First-principles data

| Compound | Symmetry | Case | measured | Functional | Remark | Result |
|---|---|---|---|---|---|---|
| CoCu5Sn6 | R-3 | - | - | RPBE | - | density of electronic states g(E) within roughly 0.4 eV on either side of the Fermi level 0.458 states/eV per atom |
| ordered FeSn₀.₅Si₀.₅ | P6̄m2, #187 | under an applied pressure of 6 GPa | - | PBE | - | density of electronic states g(E) within roughly 0.4 eV on either side of the Fermi level 0.897 states/eV per atom; spin polarization P close to the Fermi level -58.10 %; highest spin magnetic moment among all atomic sites 1.165 Bohr magnetons |
| LaMnZn2 | P4/mmm | spins alternating (110) planes | - | PW91 | - | density of electronic states g(E) within roughly 0.4 eV on either side of the Fermi level 0.887 states/eV per atom; highest spin magnetic moment among all atomic sites 3.405 Bohr magnetons |
| ordered As₂Se₀.₅S₀.₅ | Pc, #7 | under an applied pressure of 2 GPa | - | r2SCAN | - | density of electronic states g(E) within roughly 0.4 eV on either side of the Fermi level 0.298 states/eV per atom |
| Sn4Si4C5Ge3 | Pm | - | - | optB86b-vdW | - | density of electronic states g(E) within roughly 0.4 eV on either side of the Fermi level 0.143 states/eV per atom |
| PbGe₅C₂ | P3m1, #156 | - | - | LDA | - | density of electronic states g(E) within roughly 0.4 eV on either side of the Fermi level 0.199 states/eV per atom |
| Al₆PNAs₄ | Pmm2, #25 | - | - | PBEsol | - | density of electronic states g(E) within roughly 0.4 eV on either side of the Fermi level 0.032 states/eV per atom |
| WSeTe | Pm, #6 | (001)-plane biaxial strain: +2% | - | PBE | - | density of electronic states g(E) within roughly 0.4 eV on either side of the Fermi level 0.321 states/eV per atom |
| CeC₃O₆H₃ | R3m, #160 | (0001)-plane biaxial strain: +2% | - | r2SCAN | - | density of electronic states g(E) within roughly 0.4 eV on either side of the Fermi level 0.219 states/eV per atom; spin polarization P close to the Fermi level 100 %; highest spin magnetic moment among all atomic sites 0.967 Bohr magnetons |
| Pb₈SnSiGe₂ | I4/mmm, #139 | - | - | optB88-vdW | - | density of electronic states g(E) within roughly 0.4 eV on either side of the Fermi level 0.401 states/eV per atom |
| LuCo₄B | P6/mmm, #191 | non-spin-polarized | - | PBE | - | density of electronic states g(E) within roughly 0.4 eV on either side of the Fermi level 1.393 states/eV per atom |
| Nb₃WO₈ | Cmmm, #65 | (010)-plane biaxial strain: +1% | - | r2SCAN | - | density of electronic states g(E) within roughly 0.4 eV on either side of the Fermi level 0.428 states/eV per atom; E_strained − E_unstrained 4.196 meV atom⁻¹; mean in-plane stress (negative in compression) 5.933 GPa |
| Ag7Cu5Sn3Sb | Pmm2 | - | - | LDA | - | density of electronic states g(E) within roughly 0.4 eV on either side of the Fermi level 0.265 states/eV per atom |
| Cu₇AuIn₄ | P6̄m2, #187 | under an applied pressure of 8 GPa | - | PBE | - | density of electronic states g(E) within roughly 0.4 eV on either side of the Fermi level 0.196 states/eV per atom |
| W5Mo2C7 | Cm | +1.2% uniaxial strain along [001] | - | r2SCAN | - | density of electronic states g(E) within roughly 0.4 eV on either side of the Fermi level 0.159 states/eV per atom; E_strained − E_unstrained 3.160 meV atom⁻¹; uniaxial stress (tension positive) 7.903 GPa |
| CdO | Fm-3m | - | - | PBE+D3(BJ) | doubtful | density of electronic states g(E) within roughly 0.4 eV on either side of the Fermi level 0.043 states/eV per atom |
| Ta2VNb3C6 | C2/m | +2.25% biaxial strain in the (100) plane, other dimensions held | - | PBEsol | - | density of electronic states g(E) within roughly 0.4 eV on either side of the Fermi level 0.415 states/eV per atom; E_strained − E_unstrained 26.50 meV atom⁻¹; mean in-plane stress (negative in compression) 16.79 GPa |
| Cr2MoO9 | Cmmm | on the lattice of W2MoO9 | - | PBEsol | - | density of electronic states g(E) within roughly 0.4 eV on either side of the Fermi level 0.401 states/eV per atom; spin polarization P close to the Fermi level -17.65 %; highest spin magnetic moment among all atomic sites 0.121 Bohr magnetons |
| NbMoO₄ | C2/m, #12 | (010)-plane biaxial strain: -1.2% | - | r2SCAN | - | density of electronic states g(E) within roughly 0.4 eV on either side of the Fermi level 0.258 states/eV per atom; E_strained − E_unstrained 5.071 meV atom⁻¹; mean in-plane stress (negative in compression) -5.678 GPa |
| Li₄Ga₄S₃Se₅ | P3m1, #156 | lattice fixed to that of In₄Ga₄S₃Se₅ | - | optB86b-vdW | - | density of electronic states g(E) within roughly 0.4 eV on either side of the Fermi level 0.307 states/eV per atom |
| NbFe6Pb6 | P6/mmm | - | - | LDA (VWN) | - | density of electronic states g(E) within roughly 0.4 eV on either side of the Fermi level 0.954 states/eV per atom; spin polarization P close to the Fermi level -38.60 %; highest spin magnetic moment among all atomic sites 2.357 Bohr magnetons |
| spinel Fe₂GeO₄ | - | lattice fixed to that of Co₂GeO₄ | unstrained Fe2GeO4 (Fd-3m): ordered moment = 4.05 μB (for Fe, 1.8 K, neutron powder diffraction) | PBEsol | - | density of electronic states g(E) within roughly 0.4 eV on either side of the Fermi level 0.437 states/eV per atom; spin polarization P close to the Fermi level -98.67 %; highest spin magnetic moment among all atomic sites 3.547 Bohr magnetons |
| RbOs₂O₆ β-pyrochlore | - | - | - | PBEsol | - | density of electronic states g(E) within roughly 0.4 eV on either side of the Fermi level 0.585 states/eV per atom |
| Nb3Si3C5 | Cm | - | - | PBEsol | - | density of electronic states g(E) within roughly 0.4 eV on either side of the Fermi level 0.193 states/eV per atom |